triclinic C3H3N7O3 [#2] by CAM-B3LYP => computed minimum direct band gap 7.515 eV
SiO2 [Cc] by HSE06 => computed minimum direct band gap 7.420 eV; vs experiment: SiO2 (P42/mnm): optical gap 8.75 eV (single crystal, 290 K, optical absorption threshold)
Cd2SnS3 [Immm] by HSE06 (remark: doubtful) => computed minimum direct band gap 1.753 eV
tetragonal Ca2SSe [#122] by HSE06 => computed minimum direct band gap 4.267 eV
cubic AgBC4N4 [#215], +1.6% (001) biaxial strain by GAM => computed minimum direct band gap 4.695 eV
rhombohedral LiScSn2O6 [#146] by evGW@r2SCAN => computed minimum direct band gap 5.263 eV
fcc Ar [#225] by HISS => computed minimum direct band gap 11.06 eV; vs experiment: band gap 14.2 eV (fcc)
rhombohedral Te2Se [#160], -1.2% (0001) biaxial strain by M05-2X => computed minimum direct band gap 2.838 eV
trigonal GaAl2As3 [#156], (0001) plane strained biaxially by +3.6%, remaining dimensions unchanged by TPSSh => computed minimum direct band gap 1.290 eV
CaTiAs2O8 [P-3] by HSE06 => computed minimum direct band gap 3.855 eV, median of the optical transition energies 9.040 eV
cubic LiCoC4O4 [#215], at 4 gigapascals by BLYP => computed minimum direct band gap 4.158 eV
monoclinic KInAs [#12], keeping the RbInAs lattice by HSE06 => computed minimum direct band gap 1.039 eV
trigonal MgAs2O6 [#162] by vdW-DF2 => computed minimum direct band gap 2.084 eV
orthorhombic Al3N2As [#36], (001) plane strained biaxially by +2.25%, remaining dimensions unchanged by r2SCAN => computed minimum direct band gap 2.501 eV
Na2HgSnSSe3 [Cm] by LMBJ => computed minimum direct band gap 1.807 eV
orthorhombic SrHgGeSe4 [#40] by HSE06 => computed minimum direct band gap 2.100 eV; vs experiment: band gap 2.42 eV (powder)
Pb4MgS3Se2 [I4mm] by PBEsol => computed minimum direct band gap 0.529 eV
Zn2SiO4 [I-42d] by sX-LDA => computed minimum direct band gap 4.642 eV; vs experiment: Zn2SiO4 (willemite, R-3): band gap 5.4 eV
triclinic Cu4P3S4 [#2] by HSE06 => computed minimum direct band gap 2.232 eV
tetragonal Ca4SbS2Cl [#139] by HSE06 => computed minimum direct band gap 2.061 eV, arithmetic mean of the Voigt and Reuss shear moduli 30.48 GPa, modulus of elasticity (Hill average) 74.68 GPa, C11 104.8 GPa, C12 18.82 GPa, C13 18.68 GPa
monoclinic In3B2As4Sb [#8] by r2SCAN => computed minimum direct band gap 0.174 eV
R-Nb2O5, -1.5% (100) biaxial strain by DD-r2SCANH => computed minimum direct band gap 5.137 eV; vs experiment: unstrained Nb2O5 (orthorhombic T-phase, Pbam): band gap 3.42 eV (powder, UV-vis spectroscopy)
trigonal TiRuBr6 [#162], +1% (0001) biaxial strain by HSE06 => computed minimum direct band gap 1.579 eV
monoclinic InAl5As5Sb [#8], -0.8% strain applied along the [010] axis by HSE06 => computed minimum direct band gap 1.693 eV, strain energy 0.534 meV atom⁻¹, σ_uniaxial (tensile > 0) -0.845 GPa
Sn4SO7 [R3] by r2SCANh => computed minimum direct band gap 1.679 eV
monoclinic Sr5CaO6 [#12], -1% (010) biaxial strain by r2SCAN => computed minimum direct band gap 3.859 eV
monoclinic C6HF2N3O6 [#5] by r2SCAN+rVV10 => computed minimum direct band gap 3.225 eV
LiNCO [R-3] by HSE06+D3(BJ) => computed minimum direct band gap 6.513 eV
monoclinic Ba2Au2Te2Se [#12], keeping the Ba2Ag2Te2Se lattice by PBEsol => computed minimum direct band gap 0.636 eV
orthorhombic PbZrO3 [#38], shear strain of +3% between the [100] and [010] directions by QSGW => computed minimum direct band gap 4.665 eV
orthorhombic HfSe3 [#63], -1% (010) biaxial strain by HSE03 => computed minimum direct band gap 0.992 eV
tetragonal CBr4 [#121], at 3 gigapascals by HISS+SOC => computed minimum direct band gap 4.498 eV, orientationally averaged effective hole mass (harmonic average) 1.059 m_e